First-principles data

LDA predicts that InGaAl2O6 (space group Cm, monoclinic) ((010) in-plane biaxial strain of +0.75%) has an effective mass of electrons of 0.31 m₀.
MACE-MPA-0 (machine-learned potential) gives B13C2 (space group R-3m) (-1.5% biaxial strain in the (10-10) plane) a V/N of 7.3 Å3/atom.
PBEsol gives PtRuGeSi (space group Pmc21, orthorhombic) (remark: doubtful: it includes the strain energy of another functional's geometry) an E_f of -0.55 eV/atom.
PBEsol predicts that gamma-vanadium dihydride (space group Fm-3m, cubic) has a lowest Γ-point phonon frequency excluding acoustic modes (imaginary reported as negative) of 1203 1/cm.
PBEsol predicts that PtZnSi (space group F-43m, cubic) (using the PtCdSi cell parameters) has a computed band gap Eg of 0.00 eV.
PBE predicts that a 2D slab of HfSeTe (biaxial strain ε∥ = +4.8%) has an average nearest-neighbor distance ⟨dNN⟩ of 2.789 Å, a z_max − z_min of the atomic positions of 3.170 Å, a min. Hf–1NN distance of 2.715 Å and a longest Hf–X distance (X = first-shell neighbor) of 2.937 Å.
PBE+U predicts that Co3Cr4O6F6 (space group I-43m, cubic) has a net spin moment of 1.10 μ_B/atom.
MACE-MPA-0+D3(BJ) (machine-learned potential) predicts that In2GaScP4 (space group P3m1) has a V/N of 24.4 Å3/atom.
PBEsol predicts that Mg2ZnO3 (space group I4/mmm, tetragonal) (uniaxial [100] strain of +1.6%) has a V/N of 9.6 Å3/atom.
r2SCAN gives SrAuBi (space group P63/mmc, hexagonal) ((10-10) in-plane biaxial strain of +1%) a strain energy of 1.336 meV per atom and an average in-plane stress (σxx + σyy)/2 (tensile > 0) of 0.739 GPa.
PET-OMat-S (machine-learned potential) gives TiTaSiGe (space group Pmmm, orthorhombic) (-4.5% equibiaxial strain in (001), other strain components zero) a strain energy of 62.47 meV per atom and an average in-plane stress (σxx + σyy)/2 (tensile > 0) of -15.26 GPa.
PET-MAD-S 1.6 (machine-learned potential) gives Hf2AuCuSi4 (space group P-4m2, tetragonal) (+1.6% equibiaxial strain in (110), other strain components zero) a strain energy of 7.214 meV per atom and an average in-plane stress (σxx + σyy)/2 (tensile > 0) of 4.440 GPa.
PBEsol predicts that MoP (space group P-6m2) (+2.4% biaxial strain in the (0001) plane) (remark: without LO-TO splitting) has a highest-frequency Γ mode without LO–TO splitting of 398 1/cm. When unstrained MoP (P-6m2) is measured, the highest zone-centre phonon is 409 cm⁻¹ (single crystal, Raman at room temperature).
PBE0 gives In4Te2SeS (space group P3m1) (-1.5% biaxial strain in the (0001) plane) a computed band gap Eg of 1.57 eV.
rev-vdW-DF2 gives 2H-gallium arsenide (uniaxial [11-20] strain of -2.25%) a computed band gap Eg of 0.18 eV. When unstrained GaAs (zincblende, F-43m) is measured, the band gap is 1.42 eV (297 K, earlier measurement quoted from literature).
LDA gives monoclinic InSe (space group C2/m) a V/N of 24.9 Å3/atom.
PET-OMat-S+D3(BJ) (machine-learned potential) gives GaScCl6 (space group R3) a lowest Γ-point phonon frequency excluding acoustic modes (imaginary reported as negative) of 84.74 1/cm.
LDA gives ordered W0.5Mo0.5N (space group Pmc21, orthorhombic) a density of states within about 0.2 eV of the Fermi energy of 0.415 states/eV per atom.
AM05 predicts that spinel V3O4 ((001) in-plane biaxial strain of -1.2%) has a net spin moment of 0.93 μ_B/atom.
HSE06@PBE gives Al6PAs3Sb2 (space group P3m1, trigonal) ((10-10) in-plane biaxial strain of +0.8%) a computed lowest direct bandgap of 0.915 eV.
WC predicts that SnAs2Se4 (space group I-4m2, tetragonal) (remark: doubtful) has a density of states within about 0.2 eV of the Fermi energy of 0.280 states/eV per atom.
PBEsol gives W6Ag (space group Fmmm, orthorhombic) ((100) in-plane biaxial strain of +0.8%) (remark: doubtful) a strain energy of 2.447 meV per atom.
r2SCAN gives NiTi2 (space group Fm-3m, cubic) a density of states within about 0.2 eV of the Fermi energy of 1.585 states/eV per atom and an average vF of 2.110 10⁵ m/s.
PBEsol gives Ba2SrTi3O9 (space group Amm2, orthorhombic) ((001) in-plane biaxial strain of +0.8%) a longest Ti–X distance (X = first-shell neighbor) of 2.124 Å and an out-of-plane strain normal to (001) of -0.430 %.